Simulation summary

PuGa [I4/mmm] by rMS-RPBEl -> magnetic moment 2.74 μB per atom
RuPd4NiSi3 [Amm2] by DFT (PBEsol) -> lowest zone-center optical phonon frequency (negative if imaginary) 65.20 cm^-1
Mg6Si2NF [Fm-3m], -0.8% biaxial strain in the (111) plane by SG4 -> E(ε) − E(0) 1.043 meV per atom, average in-plane normal stress (+ tensile, − compressive) -1.284 GPa
ZrSe [P-62m] by MACE-MPA-0 (machine-learned potential) -> V/N 22.8 Å³/atom
Hf4CuAl [P4/mmm], at the lattice parameters of Ti4CuAl by AM05 -> theoretical band gap 0.00 eV
YSc2Sn4 [Immm] by OFR2 (remark: doubtful: it includes the strain energy of another functional's geometry) -> ΔE_f -0.52 eV atom⁻¹
Al2CoSn [P63/mmc], on the lattice of Mg2CoSn by DFT (PBEsol) -> mean distance to the closest neighbouring atom 2.625 angstrom, mean distance between the aluminum site and the 11 closest atoms 2.916 angstrom
Pb2HgSnTeSe3 [Pm], at 6 GPa by r2SCAN meta-GGA -> V/N 26.1 Å³/atom
Zr2Al2C3 [C2/m] by r2SCAN meta-GGA (remark: doubtful) -> cell length a 10.99 angstrom
zinc sulfide [P3m1] by PET-OMat-S+D3(BJ) (machine-learned potential) -> V/N 19.5 Å³/atom; vs measured: ZnS (P63mc): volume 19.81 Å³/atom (diffraction)
L10 NiPt, ε_biax = +1.2% in the (100) plane by WC -> D(E) averaged from about 0.2 eV below to about 0.2 eV above E_F 1.576 states/eV per atom, Fermi-surface average of v_F 3.073 10⁵ m/s, spin polarisation near the Fermi level -40.75 %, largest atomic spin magnetic moment 0.663 Bohr magnetons; vs measured: unstrained Ni0.5Pt0.5 (alloy, Fm-3m): ordered moment 0.28 μB (for Ni, magnetic diffuse neutron scattering)
Bi2TaPO8 [P2/c] by SevenNet-l3i5+D3(BJ) (machine-learned potential) (remark: without LO-TO splitting) -> highest Γ-point phonon frequency 964 cm^-1
Pd2GeS6 [C2/m] by r2SCAN+D3(BJ) -> directionally averaged hole effective mass (harmonic mean) 1.111 m0, median optical transition energy 2.631 eV
cubic lanthanum aluminate, ε_biax = +1% in the (001) plane by r2SCAN meta-GGA -> V/N 11.0 Å³/atom; vs measured: unstrained LaAlO3 (Pm-3m): volume 11.11 Å³/atom (diffraction)
In2Ga4Te3S3 [Cm], shear strain of +2.25% between the [010] and [001] directions by MACE-MPA-0+D3(BJ) (machine-learned potential) -> E(ε) − E(0) 0.290 meV per atom, stress in shear 0.154 GPa
KCdCl2Br [P4/mmm] by HSE06 hybrid DFT -> C33 52.19 GPa, C44 9.40 GPa, isotropic Poisson ratio (VRH) 0.317, longitudinal wave velocity of the polycrystalline aggregate 3.803 km/s, shear sound speed (polycrystalline) 1.968 km/s, Debye temperature from elastic constants 210.9 K